Computed values

hexagonal potassium antimonide [P63/mmc, No. 194]; GW (G0W0 from PBE); calculated direct gap E_g,dir: 0.832 eV; vs lab value: band gap 1.1 eV (α)
cubic NbRu2 [Fd-3m, No. 227]; PBEsol; V/N: 15.1 Å³/atom
WSSe [Cm], +3% uniaxial strain along [010]; GFN1-xTB (tight binding); V/N: 18.2 Å³/atom
rhombohedral O6Ti3V [R3, No. 146], +1.5% axial strain in the [11-20] direction; PBEsol (remark: doubtful: the average over energy may be far from the value at the Fermi level itself, and can even change the other way); spin polarisation in the vicinity of the Fermi level: -41.07 %
trigonal CoTaTi [P3m1, No. 156], lattice fixed to that of TaCoMo; PBE; DOS near E_F (about ±0.2 eV): 1.479 states/eV per atom; Fermi velocity averaged over the Fermi surface: 2.213 10⁵ m/s; spin polarisation in the vicinity of the Fermi level: 24.23 %; largest single-site spin moment (m_max): 0.722 Bohr magnetons
anatase HfO2 [I41/amd]; rVV10; calculated E_gap: 4.37 eV; vs lab value: HfO2 (monoclinic, P21/c): band gap 5.8 eV
hexagonal lithium zinc antimonide [P63mc, No. 186]; PET-OMat-S (machine-learned potential); V/N: 20.7 Å³/atom
zinc-blende cadmium telluride, under 4 GPa pressure; LDA; V/N: 30.9 Å³/atom; vs lab value: CdTe (F-43m) at ambient pressure: volume 34.01 Å³/atom (diffraction)
NaFeF3 [Cmcm], spins ferromagnetic; PBEsol; V/N: 11.4 Å³/atom; vs lab value: NaFeF3 (Cmcm): volume 11.95 Å³/atom (300 K, diffraction)
rhombohedral BGaN2 [R3m, No. 160]; PET-OMAD-S (machine-learned potential) (remark: without LO-TO splitting); highest Γ-point phonon frequency: 1057 cm-1
cubic CaO6Ti2Zr [Fm-3m, No. 225]; SevenNet-l3i5 (machine-learned potential); Voigt–Reuss–Hill shear modulus: 68.63 GPa; modulus of elasticity (Hill average): 182.7 GPa; elastic stiffness coefficient c11: 348.3 GPa; elastic stiffness coefficient c12: 95.63 GPa; elastic stiffness coefficient c44: 44.48 GPa
Mg2ZnCl6 [C2/m]; PBE+D3(BJ); CBM effective mass: 0.52 m_0
alpha-mercurous molybdate [C2/c, No. 15]; rev-vdW-DF2; E_form: -1.38 eV atom⁻¹
hexagonal SeTeW [P63mc, No. 186]; r2SCAN+D3(BJ)-ATM; V/N: 23.1 Å³/atom
spinel germanium(IV) nitride; PBE0@PBE; calculated E_gap: 4.07 eV
rhombohedral As2B3GaN2 [R3m, No. 160]; PBEsol; lattice parameter a: 3.174 angstrom; lattice parameter c: 30.93 angstrom; theoretical density: 5.171 g/cc; ⟨d_NN⟩: 1.750 angstrom
rhombohedral Pb4S3Se [R-3m, No. 166], -1.5% equibiaxial strain in (0001); PBEsol; out-of-plane strain normal to (0001): 1.619 %
cubic zirconium(IV) nitride [I-43d, No. 220]; SevenNet-0+D3(BJ) (machine-learned potential); V/N: 16.2 Å³/atom
Pb2ZrSnO6 [Fm-3m], at 7.5 GPa; PBEsol; V/N: 13.2 Å³/atom
rhombohedral GeSi [R-3m, No. 166]; GFN1-xTB (tight binding); V/N: 23.2 Å³/atom
trigonal CCdGeO [P3m1, No. 156]; MACE-MPA-0 (machine-learned potential); lowest Γ-point phonon frequency excluding acoustic modes (imaginary reported as negative): 53.25 cm-1
double perovskite La2LiO6Ru, biaxially strained by -2.25% in the (010) plane, cell otherwise fixed; PBE+rVV10L; magnetic moment per atom: 0.30 μB per atom
rhombohedral C2TaW [R-3m, No. 166], +3.6% axial strain along [0001] at fixed cross-section; PBE; ⟨d_NN⟩: 2.235 angstrom; smallest first-neighbour distance of tantalum: 2.252 angstrom; longest Ta–X distance (X = first-shell neighbor): 2.252 angstrom
cubic In4P3Sb [P-43m, No. 215], biaxially strained by +2.4% in the (001) plane, cell otherwise fixed; LDA; ⟨d_NN⟩: 2.617 angstrom; smallest first-neighbour distance of antimony: 2.759 angstrom; longest Sb–X distance (X = first-shell neighbor): 2.759 angstrom
trigonal MgO2Zn [P3m1, No. 156], +2% equibiaxial strain in (0001); PBE; static k value: 8.3
Mg6SeTe5 [Cmmm], +1.6% biaxial strain in the (001) plane; r2SCAN; V/N: 25.9 Å³/atom
tetragonal HINaRb [P4mm, No. 99], +2% axial strain along [001] at fixed cross-section; r2SCAN; calculated E_gap: 3.79 eV
orthorhombic zirconium dioxide [Pca21, No. 29], biaxially strained by +1% in the (001) plane, cell otherwise fixed; PET-OMAD-S (machine-learned potential) (remark: without LO-TO splitting); highest Γ-point phonon frequency: 688 cm-1; vs lab value: unstrained ZrO2 (monoclinic, P21/c): highest zone-centre phonon 753 cm⁻¹ (powder, Raman spectroscopy)
NbVN2 [Pmm2]; PBEsol; longest N–X distance (X = first-shell neighbor): 2.173 angstrom
cubic CSc3Sn [Pm-3m, No. 221]; AM05; V/N: 18.0 Å³/atom
MoSnSi [P3212]; MACE-MPA-0 (machine-learned potential); elastic stiffness coefficient c44: 70.19 GPa
Se4SnZr, sheet, biaxially strained in plane by +2.4%; PW91; work function: 5.99 eV